First-principles data

PBEsol gives BaMg6Ag2Au2 (Amm2) a volume per atom of 22 Å^3/atom.
r2SCAN gives the silver scandium gallium sulfide Ag2ScGaS4 (I-42m) a volume per atom of 23 Å^3/atom.
r²SCAN+rVV10 predicts that the copper titanium telluride CuTi2Te4 (C2/m) has a volume per atom of 24 Å^3/atom.
r2SCAN gives NiCuAl4 intermetallic (P3m1) (-1% biaxial strain in the (10-10) plane) a volume per atom of 14 Å^3/atom.
MACE-MPA-0 (machine-learned potential) predicts that the copper platinum oxide CuPtO3 (R-3) has a volume per atom of 11 Å^3/atom.
r²SCAN+rVV10 gives C52H46O4 (P-1) (remark: doubtful: the cell isn't fully relaxed) a volume per atom of 9 Å^3/atom. When it is measured, the volume is 9.51 Å³/atom (100 K, diffraction).
HSE06 predicts that selenium (Se) (Pm-3m) (at 1.5 GPa) has a volume per atom of 21 Å^3/atom. Experiment gives Se (P21/c) at ambient pressure a volume of 29.25 Å³/atom (150 K, diffraction).
LDA predicts that VAu intermetallic (P2_1/m) has a volume per atom of 15 Å^3/atom.
r2SCAN gives the strontium platinum fluoride SrPtF6 (Fm-3m) (+3% biaxial strain in the (001) plane) a volume per atom of 22 Å^3/atom.
PET-OMat-S (machine-learned potential) predicts that TaRh6Ga intermetallic (P4/mmm) has a volume per atom of 14 Å^3/atom.
PBEsol predicts that Al2Ga4As3Sb3 (P3m1) (+1.5% biaxial strain in the (0001) plane) has a volume per atom of 26 Å^3/atom.
vdW-DF3-opt1 predicts that 2H-strontium nickelate has a volume per atom of 12 Å^3/atom.
PBEsol gives the lutetium scandium niobium silicide LuScNb2Si2 (P4mm) a volume per atom of 19 Å^3/atom.
PBEsol predicts that vanadium digermanide (VGe2) (Fddd) has a volume per atom of 15 Å^3/atom.
HSE06 predicts that V11Co intermetallic (Immm) (+1.2% uniaxial strain along [001]) has a volume per atom of 13 Å^3/atom.
rigid-ion Morse (force field) gives tetragonal barium titanate (-2.4% uniaxial strain along [110]) (remark: doubtful) a volume per atom of 13 Å^3/atom. When unstrained BaTiO3 (P4mm) is measured, the volume is 12.86 Å³/atom (diffraction).
PET-OMAD-S (machine-learned potential) predicts that the cadmium mercury zinc sulfide CdHgZn2S4 (C2) has a volume per atom of 22 Å^3/atom.
PBEsol predicts that B2 PdAl (Pm-3m) (+0.8% biaxial strain in the (001) plane) (remark: doubtful: the k-mesh, or the interpolation on it, may be too coarse) has a volume per atom of 14 Å^3/atom.
BEEF-vdW predicts that Au7Pt (I4/mmm) has a volume per atom of 18 Å^3/atom.
LDA gives ScNi2 intermetallic (Fd-3m) a volume per atom of 13 Å^3/atom. Experimentally, it has a volume of 13.84 Å³/atom (diffraction).
PBEsol predicts that NbInP2O8 (C2/m) has a volume per atom of 16 Å^3/atom.
r²SCAN+D3(BJ) predicts that the hafnium tin platinum sulfide HfSnPtS6 (P3m1) has a volume per atom of 21 Å^3/atom.
MACE-MPA-0 (machine-learned potential) gives CsSbN2 (Fd-3m) (at 1 GPa) a volume per atom of 22 Å^3/atom.
PBEsol gives the barium cadmium oxide BaCdO2 (P4/nmm) a volume per atom of 18 Å^3/atom. Measurements on BaCdO2 (Pnma) find a volume of 16.86 Å³/atom (diffraction).